Computed values

We ran PET-OMat-S (machine-learned potential) on Li2O6OsTa (R3) (ε_biax = +2.4% in the (0001) plane) and found that its E_strain is 7.603 meV/atom and its average in-plane normal stress (+ tensile, − compressive) is 4.756 GPa.
When MnCoSn2 (Fm-3m) (-2.4% biaxial strain in the (111) plane) is calculated with WC (remark: not the ground state), the calculated E_gap is 0.0 eV.
We ran PBE+U on EuF8Gd2 (C2/m) and found that its formation energy per atom is -4.3 eV atom⁻¹.
We ran PBE+D3(BJ) on Mo2Se6Te2TiW (Cm) (ε_biax = +0.5% in the (100) plane) and found that its cell parameter a is 26.48 angstrom, its lattice constant b is 3.353 angstrom, its c is 5.879 angstrom, its ρ is 7.517 g cm⁻³, its mean nearest-neighbor separation is 2.563 angstrom and its smallest first-neighbour distance of tungsten is 2.533 angstrom.
In the lab, AsGa (P63mc) shows a highest zone-centre phonon of 267 cm⁻¹ (nanostructure, Raman scattering at room temperature). When wurtzite AsGa is calculated with bond-order (force field) (remark: without LO-TO splitting), the top zone-centre optical mode is 309 cm^-1.
We ran MACE-MPA-0 (machine-learned potential) on HfMo4Zr (F-43m) (P = 5 GPa) and found that its lowest Γ-point phonon frequency excluding acoustic modes (imaginary reported as negative) is 114.7 cm^-1.
We ran MACE-MPA-0 (machine-learned potential) on InSe (I4/mcm) and found that its atomic volume is 29 A^3/atom.
We ran HSE06@PBE on AlB3N3P (P3m1) and found that its calculated direct gap E_g,dir is 1.239 eV.
We ran PET-OMat-S+D3(BJ) (machine-learned potential) on an ultrathin sheet of BiSb5Te9 (uniaxially strained in-plane by +2%, normal to a shortest lattice vector) and found that its E_strain is 1.886 meV/atom and its 2D uniaxial stress σ (positive in tension) is 0.924 N/m.
In experiments on O3RuSr (orthorhombic distorted perovskite (GdFeO3 type), Pnma) at ambient pressure, the saturation moment per atom is 0.28 μB (high-field magnetization). We ran PW91 on cubic perovskite O3RuSr (P = 3 GPa) (remark: not the ground state) and found that its net magnetization is 0.4 μ_B/atom.
We ran PET-OMAD-S (machine-learned potential) on BCIn (P63/mmc) and found that its formation energy per atom is 0.4 eV atom⁻¹.
Measurements on unstrained BiFeO3 (R3c) find a density of 8.37 g/cm³. Measurements on unstrained BiFeO3 (rhombohedral, R3c) find a = 5.578, c = 13.862 Å (powder, XRD Rietveld). We ran PBE on rhombohedral BiFeO3 (R3c) (ε_biax = +2% in the (0001) plane) and found that its cell parameter a is 5.733 angstrom, its c is 13.84 angstrom, its ρ is 7.914 g cm⁻³, its mean nearest-neighbor separation is 2.033 angstrom, its smallest first-neighbour distance of bismuth is 2.296 angstrom and its maximum distance from Bi to its first-shell neighbors is 2.547 angstrom.
Measurements on unstrained AlN (P63mc) find an electronic permittivity of 4.6. Measurements on unstrained AlN (wurtzite, P63mc) find a refractive index of 2.15 (300 K, infrared). When layered hexagonal AlN (ε_biax = -0.75% in the (10-10) plane) is calculated with PBE, the lowest Γ-point phonon frequency excluding acoustic modes (imaginary reported as negative) is 251.4 cm^-1, the average high-frequency dielectric constant is 4.653 and the orientationally averaged refractive index in the long-wavelength limit is 2.157.
When Hf2N3Nb (P-3m1) is calculated with optB88-vdW, the density of states N(E) averaged over approximately E_F ± 0.2 eV is 0.320 states/eV per atom.
When N4Si3 (amorphous) at ambient pressure is measured, the band gap is 5.0 eV (298 K). We ran r2SCAN0 on β-N4Si3 (P63/m) (P = 3 GPa) and found that its calculated E_gap is 7.0 eV.
We ran Stillinger-Weber (force field) on SeTe2Zn3 (Imm2) and found that its lowest Γ-point phonon frequency excluding acoustic modes (imaginary reported as negative) is 76.50 cm^-1.
We ran HSE06 on CdAs (Pbca) (remark: doubtful: the step to a band edge, which was taken from another method's bands, may not hold here) and found that its calculated E_gap is 0.6 eV.
We ran PBEsol on NiAgCu4Al2 (R3m) (+0.8% uniaxial strain along [11-20]) and found that its cell parameter a is 4.120 angstrom, its c is 20.34 angstrom, its ρ is 7.853 g cm⁻³, its mean nearest-neighbor separation is 2.479 angstrom, its smallest first-neighbour distance of nickel is 2.460 angstrom and its maximum distance from Ni to its first-shell neighbors is 2.952 angstrom.
When Fe2Mo (P63/mmc) (+3% biaxial strain parallel to (10-10), zero out-of-plane strain) is calculated with PBEsol (remark: doubtful), the net magnetization is 0.4 μ_B/atom.
When GeO4Si (Cmmm) (ε_biax = +1.6% in the (001) plane) is calculated with SevenNet-l3i5 (machine-learned potential), the lowest Γ-point phonon frequency excluding acoustic modes (imaginary reported as negative) is 197.6 cm^-1.
When D03 Fe3Ga (Fm-3m) (on the lattice of Fe3Si) is calculated with r2SCAN, the calculated E_gap is 0.0 eV.
When beta′-ZnAg (Pm-3m) is calculated with CHGNet 0.3.0 (machine-learned potential), the bulk modulus is 84 GPa.
We ran r2SCAN+rVV10 on O6Pb2SnTi (P4/mmm) and found that its directionally averaged hole effective mass (harmonic mean) is 0.529 m₀.
When AlGaIn2O4 (P312) is calculated with MACE-MPA-0 (machine-learned potential), the G_Hill is 64.65 GPa, the E_VRH is 166.2 GPa, the highest zone-center phonon frequency of the computed cell is 582.9 cm^-1 and the relative energy E_rel (reference: P-3m1 ordering) is -2.386 meV/atom.
We ran PBE on As2GaIn2Sb (P3m1) ([0001] axis strained uniaxially by +1.6%) and found that its density of states N(E) averaged over approximately E_F ± 0.2 eV is 0.078 states/eV per atom.
In the lab, SrZrO3 (Pnma) shows a bulk modulus of 157 GPa (powder, quoted from McKnight et al. and Knight and Bull). When cubic SrZrO3 (Pm-3m) is calculated with LDA, the bulk modulus is 177 GPa.
We ran LDA on Hg2SSe (R-3m) (in the unit cell of Pb2SSe) and found that its density of states N(E) averaged over approximately E_F ± 0.2 eV is 0.542 states/eV per atom and its average electron speed at the Fermi level is 4.005 10⁵ m/s.
We ran LDA on GeIr3Si2Ti3 (P-6) and found that its density of states N(E) averaged over approximately E_F ± 0.2 eV is 0.721 states/eV per atom.
When Al4CoNi3 (Pm) is calculated with PBEsol, the Al-site bond distance averaged over the first neighbor shell is 2.478 angstrom.
When As3Cl3Ge2Sr2 (Cm) is calculated with HSE06, the calculated E_gap is 0.2 eV.
When HfTiO4 (I-4m2) is calculated with HSEsol, the calculated direct gap E_g,dir is 4.037 eV.
In the lab, CuS (P63/mmc) shows a volume of 17.01 Å³/atom (diffraction). We ran PBEsol on CuS (P63mc) and found that its atomic volume is 17 A^3/atom.